AlBP2 (R3m), -2% uniaxial strain along [11-20]; PBEsol (remark: without LO-TO splitting); maximum zone-center phonon frequency (no LO-TO splitting) 707 1/cm
Ru2RhTa (P4/mmm); PBEsol; Debye temperature from elastic constants 449.1 K
Ti2CSn MAX phase, +1% uniaxial strain along [0001]; LDA; D(E) averaged from about 0.2 eV below to about 0.2 eV above E_F 0.459 states/eV per atom; elastic strain energy 1.046 meV/atom; applied uniaxial stress (σ > 0 for tension) 2.451 GPa
Heusler AlRu2Ti; PBEsol; atomic volume 14 Å3/atom
oldhamite (calcium sulfide), at 2 GPa; LDA; theoretical band gap 2.0 eV [expt.: CaS (Fm-3m) at ambient pressure: band gap 4.4 eV (indirect)]
B2 rhodium aluminide (Pm-3m); revPBE; ΔH_f -1.1 eV/atom [expt.: formation enthalpy -212.7 kJ/mol (powder, direct synthesis calorimetry)]
potassium tetrabromoplatinate(II) (P4/mmm), -1% biaxial strain in the (001) plane; PBEsol; frequency of the lowest Γ-point optical mode (negative values denote imaginary frequencies) 49.13 1/cm
3R-CuLaO2; PBEsol (remark: without LO-TO splitting); maximum zone-center phonon frequency (no LO-TO splitting) 648 1/cm [expt.: highest zone-centre phonon 652 cm⁻¹ (3-layer polytype, powder, Raman)]
BeHgS2 (R3m), +3.6% uniaxial strain along [0001], other dimensions held; PET-OMat-S (machine-learned potential); elastic strain energy 12.19 meV/atom; applied uniaxial stress (σ > 0 for tension) 5.276 GPa
Zr2HfN3 (I4/mmm); r²SCAN; D(E) averaged from about 0.2 eV below to about 0.2 eV above E_F 0.291 states/eV per atom; Drude ħω_p (rms average over x, y and z) 7.146 eV; intraband plasma energy for polarisation parallel to the basal plane 8.082 eV; intraband plasma energy for polarisation parallel to the c axis 4.749 eV; ⟨ρλ⟩ (orientational average) 8.860 10⁻¹⁶ Ω m²; resistivity–mean free path product in the basal plane 7.320 10⁻¹⁶ Ω m²
L12 SnPt3; r²SCAN; D(E) averaged from about 0.2 eV below to about 0.2 eV above E_F 0.278 states/eV per atom; mean magnitude of the group velocity on the Fermi surface 3.259 10⁵ m/s; Drude ħω_p (rms average over x, y and z) 2.365 eV; ⟨ρλ⟩ (orientational average) 31.45 10⁻¹⁶ Ω m²
vacancy-ordered double perovskite cesium tellurium iodide, at 2 GPa; MACE-MPA-0 (machine-learned potential) (remark: without LO-TO splitting); maximum zone-center phonon frequency (no LO-TO splitting) 152 1/cm
ordered GaSb0.5P0.5 (P-4m2); PBE0 (remark: doubtful: it includes the strain energy of another functional's geometry); ΔE_mix vs. F-43m GaSb and F-43m GaP 74.88 meV/atom
D022 titanium trialuminide (I4/mmm), at 6 GPa; PBE; atomic volume 15 Å3/atom
WVSi (F-43m); r²SCAN; net spin moment 0.4 μB per atom
beryllium (P63/mmc), +2.4% uniaxial strain along [0001]; PBEsol (remark: doubtful); electron-phonon resistivity at 300 K 4 μΩ-cm [expt.: unstrained Be (hexagonal, P63/mmc): resistivity 4 μΩ cm]
rutile germanium dioxide, -1.2% biaxial strain in the (001) plane; PBEsol; strain perpendicular to the (001) plane 0.792 %
PtZrGe (F-43m), -1% uniaxial strain along [110]; PBEsol; VRH shear modulus G 65.14 GPa; modulus of elasticity (Hill average) 172.2 GPa; elastic strain energy 1.104 meV/atom; applied uniaxial stress (σ > 0 for tension) -1.768 GPa; ν_VRH 0.322
hexagonal close-packed rhenium, at 2.5 GPa; r²SCAN; theoretical band gap 0.0 eV [expt.: Re (P63/mmc) at ambient pressure: band gap 0 eV (a metal, no gap)]
Cu3Rh (Pm-3m); PBE; atomic volume 13 Å3/atom
AuNa2 (I4/mcm); SevenNet-0 (machine-learned potential); ΔH_f -0.3 eV/atom
tetragonal platinum(II) sulfide, -1.5% uniaxial strain along [001]; GW (G0W0 from PBEsol); theoretical band gap 1.3 eV [expt.: unstrained PtS (tetragonal, B17, P42/mmc): optical gap 0.8 eV (polycrystal)]
zinc-blende indium phosphide, -0.5% uniaxial strain along [111]; PBEsol; lattice parameter a 5.869 Å; density ρ 4.791 g cm⁻³; average nearest-neighbour interatomic distance 2.538 Å; smallest first-neighbour distance of phosphorus 2.538 Å; longest P bond length in the first coordination shell 2.542 Å; mean ε_trans 0.118 % [expt.: unstrained InP (zincblende, F-43m): a = 5.869 Å (table headed low temperature), density 4.8 g/cm³]
Ni3S2 (R32); PET-OMAD-S (machine-learned potential); elastic tensor component C44 59.22 GPa; ν_VRH 0.317; aggregate compressional wave velocity V_P 5.982 km/s; polycrystalline transverse sound velocity 3.098 km/s; Debye temperature from elastic constants 441.0 K